Formula, Symmetry, measured, Method, Energy of formation [eV/atom]
CdAlSbTe, Pmn21, -, r²SCAN, -0.41
DyFe2Si2, I4/mmm, -, r²SCAN, -0.59
Hf3CN2, Immm, -, r²SCAN, -1.68
SrAl2O4, P21/c, SrAl2O4 (P21): formation enthalpy = -554.98 kcal/mol (298 K), HSE06, -3.17
IrSbTe, P213, -, r²SCAN, -0.48
Li4Pt3Zn2, Cccm, -, r2SCAN+rVV10, -0.54
CaAs2O6, P-31m, -, HSE06, -1.83
zabuyelite (Li2CO3), C2/c, formation enthalpy = -1200 kJ/mol (thermochemical compilation), optB86b-vdW, -2.01
ikunolite (Bi4S3), -, -, rev-vdW-DF2, -0.27
Ca3Pt4Cd8, Fm-3m, -, r²SCAN, -0.57
B20 CoSi, -, formation enthalpy = -24 kcal/mol (FeSi type), r2SCAN-L, -0.44
KPrTe2, R-3m, -, r2SCAN+rVV10, -1.67
PrZnSbO, P4/nmm, -, r2SCAN+rVV10, -1.85
Ba3GaO5, Pnma, -, r²SCAN, -2.48
InAsTe, Pnma, -, rev-vdW-DF2, -0.14
Nb5AlSn2, I4/mcm, -, r²SCAN, -0.29